Computed values

According to PBE0, tetragonal zircon bismuth vanadate (I4₁/amd, No. 141) (uniaxially strained by +1.6% along [100]) has a calculated band gap of 4.7 eV.
At the PBEsol+DMFT level, orthorhombic FePSe (Pmn2₁, No. 31) shows a calculated band gap of 0.0 eV.
According to OFR2, trigonal ordered Sn₀.₂₅Ge₀.₁₂₅Si₀.₆₂₅ (P3m1, No. 156) (+1.6% (0001) biaxial strain) has a calculated band gap of 0.0 eV.
According to B3LYP, PbCd3Se2S2 (C2) has a calculated band gap of 2.6 eV.
At the DD-RSH-CAM level, rhombohedral Bi₂LaNaO₆ (R3, No. 146) shows a calculated band gap of 1.8 eV.
At the HSE06 level, trigonal PtS₆Sn₂ (P3̄1m, No. 162) shows a calculated band gap of 2.4 eV.
At the GW (G₀W₀@PBEsol) level, orthorhombic S₂SeY₂ (Immm, No. 71) shows a calculated band gap of 3.0 eV.
According to N12, rhombohedral F₆InNi (R3̄, No. 148) has a calculated band gap of 0.0 eV.
According to HSE06+D3(BJ), monoclinic ordered GaTe₀.₇₅Se₀.₂₅ (Pm, No. 6) (+3% shear, axes [100] and [010]) has a calculated band gap of 0.7 eV.
Experiment gives SiC (P63mc) a band gap of 3.0 eV (6H, indirect). At the DD-PBE0 level, 6H-silicon carbide shows a calculated band gap of 2.9 eV.
According to MN15-L, monoclinic ClOSr (C2/m, No. 12) (fixed CaOCl cell) has a calculated band gap of 4.0 eV.
According to HSE06, NbWMo4 (Cmmm) has a calculated band gap of 0.0 eV.
According to DD-PBE0, orthorhombic ordered Ge₀.₂₅Sn₀.₅Si₀.₂₅O₂ (Cmm2, No. 35) (fixed HfSn₂SiO₈ cell) has a calculated band gap of 2.8 eV.
Experiment gives Ga2O3 (C2/m) a band gap of 4.7 eV (beta (monoclinic), XPS O 1s energy loss). At the HSE06 level, beta-gallium oxide (C2/m, No. 12) shows a calculated band gap of 4.1 eV.
At the HISS level, rhombohedral CsKS (R3̄m, No. 166) shows a calculated band gap of 3.4 eV.
According to HSE06, trigonal ordered GaP₀.₂₅Sb₀.₇₅ (P3m1, No. 156) has a calculated band gap of 0.0 eV.